L11 CuNi (R-3m) / LAK (remark: doubtful) / density of states within about 0.2 eV of the Fermi energy: 0.841 states/eV per atom
cubic BiRbNa2I6 (Fm-3m) / PBEsol (remark: without LO-TO splitting) / highest phonon wavenumber at q = 0 (without LO–TO splitting): 129 cm^-1
trigonal GeZn2O3 (P3m1) / optB86b-vdW (remark: doubtful: it includes the strain energy of another functional's geometry) / formation energy from the elements: -1.31 eV atom⁻¹
AlTaO4 (Cmc21), -1.5% biaxial strain in the (001) plane / r2SCAN / strain energy E_s: 5.325 meV per atom / mean biaxial stress (tension positive): -4.722 GPa
tetragonal chromium(III) nitride (I4/mmm), biaxial ε_∥ = +1.2%, (001) plane / r2SCAN / calculated band gap E_g: 0.00 eV
antiferrodistortive strontium titanium trioxide, biaxial ε_∥ = -1.2%, (001) plane / PBE (remark: without LO-TO splitting) / highest phonon wavenumber at q = 0 (without LO–TO splitting): 802 cm^-1 [experimental value: unstrained SrTiO3 (cubic perovskite, Pm-3m): highest zone-centre phonon = 544 cm⁻¹ (single crystal, 300 K, infrared ellipsometry)]
orthorhombic TiHf3O8 (C222), biaxial ε_∥ = -1%, (001) plane / PBE / distance from titanium to the furthest atom in its first coordination sphere: 2.032 Å / strain component in the direction normal to (001): 1.187 %
BaSnS3 (Imma) / MACE-MPA-0 (machine-learned potential) / formation energy from the elements: -1.00 eV atom⁻¹
YSc2InN4 (P2/m) / PBEsol / lattice parameter along the a axis: 5.613 Å / b-axis lattice constant: 3.270 Å / lattice parameter c: 5.681 Å / density ρ: 5.921 g/cc / mean NN distance: 2.270 Å / conventional-cell β: 109.9 deg
trigonal GeTaCSn (P3m1) / PBEsol / mean atomic volume: 18.4 Å^3/atom
trigonal Hf2SSe3 (P3m1), biaxial ε_∥ = +1%, (0001) plane / HSE06 / calculated minimum direct band gap: 2.076 eV [experimental value: unstrained Hf2SSe3 (alloy, P-3m1): band gap = 1.35 eV (300 K, optical absorption edge)]
orthorhombic barium indium oxide (Ima2), uniaxial [001] strain of +1.5% / r2SCAN / calculated minimum direct band gap: 1.364 eV [experimental value: Ba2In2O5 (Ima2): optical gap = 2.94 eV (at an unstated temperature, by diffuse reflectance spectroscopy, on a polycrystal)]